Simulation summary

Compound; Space group; System; Functional; Remark; Result; experimental value
RbCuMnF6; P-1; -; PBE+U; -; "lattice constant a 7.002 Å; lattice constant b 7.394 Å; lattice constant c 7.481 Å"; -
Ta3V8W; R3m; -; PBE; -; "lattice constant a 5.017 Å; lattice constant c 24.62 Å; density 10.53 g/cm³; mean distance to the nearest neighbour 2.644 Å; shortest distance from V to its first shell of neighbours 2.494 Å; longest distance from V to its first shell of neighbours 2.531 Å"; -
S; P3221; -; PBE+D3(BJ); doubtful; lattice constant a 4.281 Å; -
Ho3Ni6Al2; Im-3m; -; PBE; -; lattice constant a 8.869 Å; a = 8.888 Å (diffraction)
magnesium antimonide; P-3m1; ε_biax = +1% in the (11-20) plane; r2SCAN; -; "lattice constant a 4.593 Å; lattice constant c 7.316 Å; density 3.965 g/cm³; mean distance to the nearest neighbour 2.883 Å; shortest distance from Sb to its first shell of neighbours 2.826 Å; longest distance from Sb to its first shell of neighbours 3.156 Å"; "unstrained Mg3Sb2 (P-3m1): density = 3.99 g/cm³; unstrained Mg3Sb2 (hexagonal, P-3m1): a = 4.582, c = 7.244 Å"
ZrSnSe4; -; 2D sheet; PBEsol; -; "lattice constant a 3.722 Å; lattice constant b 6.673 Å; mean distance to the nearest neighbour 2.683 Å; height between the outermost atoms 3.193 Å"; -
KBiV2O7; Pmc21; -; PBE+U; -; "lattice constant a 10.96 Å; lattice constant b 5.177 Å; lattice constant c 5.256 Å"; -
α-magnesium hydride; P42/mnm; -; r2SCAN; -; "lattice constant a 4.472 Å; lattice constant c 2.989 Å; density 1.462 g/cm³; mean distance to the nearest neighbour 1.927 Å; shortest distance from Mg to another atom 1.927 Å"; a = 4.517, c = 3.021 Å (rutile, 298 K), density = 1.45 g/cm³
Sc3Ga2N5; C2/m; -2.25% biaxial strain in the (100) plane; PBEsol; -; "lattice constant a 10.31 Å; lattice constant b 3.039 Å; lattice constant c 7.371 Å; density 5.589 g/cm³; mean distance to the nearest neighbour 2.131 Å; shortest distance from Sc to its first shell of neighbours 2.163 Å"; -
MnFeSe2; P-3m1; -0.8% uniaxial strain along [0001]; PBE; -; "lattice constant a 3.817 Å; lattice constant c 5.253 Å; density 6.732 g/cm³; mean distance to the nearest neighbour 2.519 Å; shortest distance from Mn to its first shell of neighbours 2.626 Å; longest distance from Mn to its first shell of neighbours 2.656 Å"; -
Ge11C; P3m1; ε_biax = +0.8% in the (0001) plane; r2SCAN; -; "lattice constant a 3.939 Å; lattice constant c 19.08 Å; density 5.251 g/cm³; mean distance to the nearest neighbour 2.348 Å; shortest distance from C to its first shell of neighbours 1.988 Å; longest distance from C to its first shell of neighbours 1.988 Å"; -
Mn6SnBi; P-6m2; -1% biaxial strain in the (11-20) plane; PBE; -; "lattice constant a 5.506 Å; lattice constant c 4.290 Å; density 9.603 g/cm³; mean distance to the nearest neighbour 2.522 Å; shortest distance from Sn to its first shell of neighbours 2.762 Å; longest distance from Sn to its first shell of neighbours 2.797 Å"; -
Ti7NiSi8; Pm; ε_biax = -2.4% in the (001) plane; r2SCAN; -; "lattice constant a 6.221 Å; lattice constant b 3.547 Å; lattice constant c 10.18 Å; density 4.575 g/cm³; mean distance to the nearest neighbour 2.428 Å; shortest distance from Ti to its first shell of neighbours 2.487 Å"; -
NaSnN; P63mc; -; r2SCAN; -; "lattice constant a 3.333 Å; lattice constant c 10.86 Å; density 4.949 g/cm³; mean distance to the nearest neighbour 2.296 Å"; a = 3.331, c = 10.892 Å (220 K, diffraction)
Ge5STe4; I4/mmm; -; PBE; -; "lattice constant a 4.191 Å; lattice constant c 29.53 Å; density 5.798 g/cm³; mean distance to the nearest neighbour 2.849 Å; shortest distance from S to its first shell of neighbours 2.669 Å; longest distance from S to its first shell of neighbours 2.963 Å"; -
Eu2Ag3Si5; Ibam; -; PBE+U; -; "lattice constant a 10.45 Å; lattice constant b 12.45 Å; lattice constant c 6.168 Å"; -
BaSr2Ti3O9; Cmmm; -; PBEsol; -; "lattice constant a 5.558 Å; lattice constant b 16.65 Å; lattice constant c 3.926 Å; density 5.486 g/cm³; mean distance to the nearest neighbour 2.116 Å; shortest distance from Ba to its first shell of neighbours 2.779 Å"; -
Ga4P2AsSb; Cm; -; PBEsol; -; "lattice constant a 13.29 Å; lattice constant b 4.005 Å; lattice constant c 6.930 Å; density 4.915 g/cm³; mean distance to the nearest neighbour 2.402 Å; β of the conventional cell 100.1 °"; -
Ge15Si; P3m1; +1.2% biaxial strain in the (0001) plane; PBE; -; "lattice constant a 4.108 Å; lattice constant c 26.48 Å; density 4.797 g/cm³; mean distance to the nearest neighbour 2.494 Å; shortest distance from Si to its first shell of neighbours 2.457 Å; longest distance from Si to its first shell of neighbours 2.490 Å"; -
Ba2PbSnO6; P4/mmm; -; PBE; -; "lattice constant a 4.274 Å; lattice constant c 8.562 Å; density 7.396 g/cm³; mean distance to the nearest neighbour 2.285 Å; shortest distance from Sn to its first shell of neighbours 2.061 Å; longest distance from Sn to its first shell of neighbours 2.137 Å"; -
NaLiMn2Te4; Pm; -; PBE; -; "lattice constant a 7.413 Å; lattice constant b 4.331 Å; lattice constant c 7.469 Å; density 4.503 g/cm³; mean distance to the nearest neighbour 2.725 Å; β of the conventional cell 90.47 °"; -
GeSi3; P3m1; ε_biax = -1.2% in the (0001) plane; PBE; -; "lattice constant a 3.849 Å; lattice constant c 19.39 Å; density 3.141 g/cm³; mean distance to the nearest neighbour 2.372 Å; shortest distance from Si to its first shell of neighbours 2.360 Å; longest distance from Si to its first shell of neighbours 2.426 Å"; -
Pt4GeSi3; Pm; ε_biax = -1.2% in the (100) plane; r2SCAN; -; "lattice constant a 5.739 Å; lattice constant b 3.580 Å; lattice constant c 5.941 Å; density 12.75 g/cm³; mean distance to the nearest neighbour 2.428 Å; shortest distance from Pt to its first shell of neighbours 2.410 Å"; -
VPt2Si3; Pmc21; -; r2SCAN; -; "lattice constant a 3.474 Å; lattice constant b 9.094 Å; lattice constant c 5.427 Å; density 10.17 g/cm³; mean distance to the nearest neighbour 2.430 Å"; -